DFT results

Within rVV10, C18H10Cl2O2Se2 in P2_1/c is found to have a mean electron mass of 2.02 m_e. ZnAl4As4S in R3m ((0001) biaxial strain, ε_∥ = -3.6%, ε_⊥ = 0) was studied in MS2, where its mean electron mass equals 0.33 m_e. C5H5NO3 in P-1 was studied in HISS, where its mean electron mass equals 2.65 m_e. Within r2SCAN+D3(BJ), ZrSeHBr in R3m is found to have a mean electron mass of 0.78 m_e. Within LDA, H2CdF4 in C2/m (at 5 gigapascals) is found to have a mean electron mass of 0.46 m_e. BiS2 in C2/m (+0.8% uniaxial strain along [001]) was studied in r2SCAN+D3(BJ), where its mean electron mass equals 0.44 m_e. potassium hexafluoroaluminate in I4/mmm was studied in vdW-DF-cx, where its mean electron mass equals 0.57 m_e. SrAsH in R3m (+0.75% biaxial strain in the (0001) plane) was studied in vdW-DF-cx, where its mean electron mass equals 0.34 m_e. Within v2-sregTM, Nb2MoO8 in Cmm2 (using the V2MoO8 cell parameters) is found to have a mean electron mass of 0.91 m_e. LaInAl2O6 in R32 was studied in PBEsol, where its mean electron mass equals 0.33 m_e. La4SeS3O4 in Cm (at 2 gigapascals) was studied in LAK, where its mean electron mass equals 0.60 m_e. Within r2SCAN+D3(BJ)-ATM, C13H9BrN2O2Te in P21/c is found to have a mean electron mass of 3.48 m_e. lead carbonate in Pmmn (at 2 gigapascals) was studied in HSE06, where its mean electron mass equals 1.33 m_e. Within PBEsol, ZnHgV2O7 in C2 (C2-ordered, unlike-pair fraction 33%) (remark: doubtful: two programs disagree under PBEsol) is found to have a mean electron mass of 1.28 m_e. Within HSEsol, Rb2PbBr2I2 in I4/mmm is found to have a mean electron mass of 0.25 m_e. CsMg2Cd2As3 in Pmmm was studied in r2SCAN, where its mean electron mass equals 0.13 m_e. CsNa2Sb in Fm-3m was studied in r2SCAN, where its mean electron mass equals 0.31 m_e. Sr2Al3GaSe8 in Pm was studied in optB86b-vdW, where its mean electron mass equals 0.56 m_e. CuPN2 in I-42d ((100)-plane biaxial strain: +1.6%) was studied in TASK, where its mean electron mass equals 0.39 m_e. lithium aluminum selenide in I-42d was studied in HSE06, where its mean electron mass equals 0.39 m_e. 3R-molybdenum diselenide (uniaxial strain ε = -1% along [0001]) was studied in LDA, where its mean electron mass equals 0.56 m_e. Experimentally, MoSe2 (1H monolayer, P63/mmc) has an electron mass of 0.8 m_e (monolayer, temperature dependence of Shubnikov-de Haas oscillation amplitude). NaTl2TaSe4 in I-42m was studied in PBEsol, where its mean electron mass equals 0.83 m_e. BaSr3SeTe3 in Amm2 was studied in r2SCAN (remark: doubtful), where its mean electron mass equals 0.38 m_e. Within LDA, carbon diselenide in P4_2/mnm (at 4.5 gigapascals) is found to have a mean electron mass of 0.48 m_e.